First-principles data

InGa2AlO6 (#146); PBEsol; average electron effective mass: 0.24 mₑ
ordered HfS1.5Se0.5 (#156); PBE+D3(BJ) (remark: doubtful); unit-cell parameter c: 11.70 Å
ordered Hf0.5Ti0.5O2 (#14), uniaxially strained by -2% along [100]; r2SCANh; computed band gap: 3.50 eV; vs expt.: Hf0.5Ti0.5O2 (orthorhombic, Pbcn): optical gap = 3.42 eV (nanostructure, nanocrystalline sputtered film, allowed indirect transition, optical transmission)
NbRh (#51); r2SCAN; a: 4.583 Å; lattice parameter b: 2.811 Å; unit-cell parameter c: 4.885 Å; density: 10.33 g/cc; average nearest-neighbour interatomic distance: 2.742 Å; minimum first-shell distance around Nb: 2.742 Å; vs expt.: a = 4.51, b = 2.813, c = 4.808 Å (diffraction, on the paper's own axes)
NaVS2 (#12), +3% biaxial strain parallel to (001); PBEsol; cell volume per atom: 17.6 A^3/atom; vs expt.: unstrained NaVS2 (R3m): volume = 16.98 Å³/atom (diffraction)
Mg2Zn2TeSe3 (Fmm2), +0.75% biaxial strain in the (001) plane; PBE; d_max from Zn to its first coordination shell: 2.661 Å; lattice strain Δd/d0 of the (001) planes: -0.909 %
ZnC6 (P6/mmm), on the lattice of AgC6; r2SCAN+rVV10 (remark: doubtful); density of states within about 0.2 eV of the Fermi energy: 0.029 states/eV per atom
Ru2Co3Ni3 (#115); PBEsol; E_f: 0.15 eV/atom
ordered Sc0.5In0.5N (#156), -1.5% biaxial strain parallel to (0001); PBEsol (remark: without LO-TO splitting); highest-frequency Γ mode without LO–TO splitting: 575 1/cm
W3Ge2Si4 (#8), +0.75% biaxial strain parallel to (001); r2SCAN; density of states within about 0.2 eV of the Fermi energy: 0.097 states/eV per atom; energy difference ΔE with respect to the unstrained lattice: 2.429 meV atom⁻¹; average in-plane stress (tensile positive): 3.718 GPa
Ca3ZnF8 (Cmmm), -1.2% biaxial strain in the (100) plane; PBE (remark: doubtful); orientationally averaged effective hole mass (harmonic average): 3.857 mₑ
In2GaAl2P5 (#8), (001)-plane biaxial strain: -3%, cell clamped out of plane; AM05; average electron effective mass: 0.33 mₑ